Simulation summary

With DFT (PBE), we obtain for MgZnSe2 (P63mc, No. 186) (biaxially strained by +1.2% in the (0001) plane) a mean atomic volume of 26 Å^3/atom.
With DFT (LDA), we obtain for KLaTi2O6 (P4/mmm, No. 123) (biaxially strained by +3% in the (100) plane) (remark: doubtful) a CBM effective mass of 0.59 m_0.
Calculations on CuPt-ordered Ga2AsSb (biaxially strained by -0.75% in the (0001) plane) with PET-OMat-S (machine-learned potential) yield a mean atomic volume of 27 Å^3/atom.
With DFT (r2SCAN), we obtain for LiPd2Sb (Fm-3m) a bulk elastic modulus of 113 GPa.
Calculations on Hf3Si2 (P63/mmc, No. 194) with r²SCAN+SOC (remark: doubtful: it includes the strain energy of another functional's geometry) yield a formation energy from the elements of -0.1 eV per atom.
Calculations on TiP-type molybdenum monocarbide with DFT (PBEsol) yield a mean density of states in a window of roughly ±0.2 eV centred on E_F of 0.336 states/eV per atom.
With DFT (PBEsol), we obtain for TiTa2Al9 (Fmmm) a mean density of states in a window of roughly ±0.4 eV centred on E_F of 0.266 states/eV per atom, a VRH shear modulus G of 104.6 GPa and an isotropic Young's modulus in the Voigt–Reuss–Hill (VRH) scheme of 247.4 GPa.
Calculations on La2Au4CdGe (R-3m, No. 166) (biaxially strained by +0.8% in the (10-10) plane) with PET-OMat-S (machine-learned potential) yield a strain-induced change in total energy of 0.599 meV/atom and an average in-plane normal stress (+ tensile, − compressive) of 0.506 GPa.
Calculations on In3Te4 (Fd-3m, No. 227) with PBE+D3 yield a mean density of states in a window of roughly ±0.4 eV centred on E_F of 0.335 states/eV per atom.
Calculations on CaMg2Sb2 (P-3m1, No. 164) with GW (G₀W₀@PBE) yield a theoretical lowest direct band-gap energy E_dir of 2.031 eV.
With TASK, we obtain for Ge2InSbTe5 (Cm, No. 8) (remark: doubtful) a CBM effective mass of 0.34 m_0.
With DFT (PBEsol), we obtain for Zr2CH (R-3m, No. 166) a density of 6.542 g/cm3, a mean nearest-neighbour distance of 2.292 Å, a lattice parameter a of 3.311 Å and a Zr-site bond length averaged over the 6 nearest neighbours of 2.317 Å.
With vdW-DF-cx, we obtain for Al2Te3 (aluminum telluride) (Cc, No. 9) a theoretical energy band gap of 1.3 eV. When Al2Te3 (phase not stated) is measured, the band gap is 2.4 eV.
With DFT (PBEsol), we obtain for MnVAs2 (P-3m1, No. 164) a mean atomic volume of 15 Å^3/atom.
Calculations on KLuS2 (potassium lutetium sulfide) (R-3m, No. 166) (P = 1 GPa) with DFT (PBE) (remark: without LO-TO splitting) yield an ω_max(Γ) of 280 cm^-1. Experiment gives KLuS2 (R-3m) at ambient pressure a highest zone-centre phonon of 287 cm⁻¹ (single crystal, 300 K, Raman).
Calculations on SiS2 (Pa-3) with DFT (LDA) (remark: doubtful: it includes the strain energy of another functional's geometry) yield a relative energy vs. the Ibam polymorph of 323.2 meV/atom.
Calculations on Li3Fe3PdO8 (R-3m) (+1.6% biaxial strain in the (0001) plane) with hybrid DFT (HSE06) yield a largest local spin magnetic moment μ_spin of 4.206 Bohr magnetons.
Calculations on wurtzite zinc oxide (P63mc, No. 186) (biaxially strained by -2.4% in the (0001) plane) with HSE06@PBE yield a theoretical energy band gap of 2.6 eV. When unstrained ZnO (wurtzite, P63mc) is measured, the band gap is 3.4 eV (300 K).
Calculations on InAlPSb (R3m) (-1% biaxial strain in the (0001) plane) with DFT (r2SCAN) yield a strain-induced change in total energy of 2.331 meV/atom and an average in-plane normal stress (+ tensile, − compressive) of -1.372 GPa.
Calculations on L21 Ni2MnIn with DFT (PBEsol) yield a mean density of states in a window of roughly ±0.2 eV centred on E_F of 0.691 states/eV per atom, an average Fermi velocity of 4.589 10⁵ m/s, a spin polarization around the Fermi energy of -34.68 % and a largest local spin magnetic moment μ_spin of 3.549 Bohr magnetons. Experiment gives it an ordered moment of 3.7 μB (for Mn, 15 K, XMCD).
Calculations on SiO2 (silica) (P6222, No. 180) with DFT (PBE) yield a mean atomic volume of 14 Å^3/atom. As measured, it has a volume of 13.23 Å³/atom (diffraction).
Calculations on ZrMg3 (Pm-3m, No. 221) with DFT (PBE) yield a formation energy from the elements of 0.0 eV per atom.
With r²SCAN+D4, we obtain for In2Al2N3Sb (P3m1, No. 156) (P = 0.5 GPa) a mean density of states in a window of roughly ±0.2 eV centred on E_F of 0.122 states/eV per atom.
Calculations on a sheet of MoO3 (+1% uniaxial strain in its plane, at right angles to a shortest lattice vector) with DFT (r2SCAN) yield an E_vac − E_CBM of 6.6 eV.
Calculations on RuCoCdAl (P4mm) with DFT (PBE) yield a mean atomic volume of 14 Å^3/atom.
Calculations on Ti3VO8 (Cm) (+1% biaxial strain in the (001) plane) with DFT (PBE) yield a mean atomic volume of 12 Å^3/atom.
Calculations on NbVO5 (Cm, No. 8) (biaxially strained by +0.8% in the (001) plane) with rSCAN (remark: doubtful) yield a CBM effective mass of 1.28 m_0.
Calculations on MoAsI (Pnma) with DFT (LDA) yield a mean density of states in a window of roughly ±0.4 eV centred on E_F of 0.604 states/eV per atom.
Calculations on SiGe (R3m, No. 160) with DFT (r2SCAN) yield a theoretical lowest direct band-gap energy E_dir of 1.013 eV.
Calculations on In5S5Cl (P21/m) (+0.75% biaxial strain in the (001) plane) with DFT (PBE) yield a maximum distance from S to its first-shell neighbors of 2.723 Å and a strain perpendicular to the (001) plane of -0.888 %.
Calculations on YGaAl6N8 (C2/m, No. 12) with DFT (PBE) yield a directionally averaged hole effective mass (harmonic mean) of 0.516 m_0.
Calculations on β-Sn3N4 (P63/m) (started as P63/m) with HSEsol yield a theoretical energy band gap of 1.3 eV. As measured, Sn3N4 (γ, spinel, Fd-3m) has a band gap of 1.55 eV.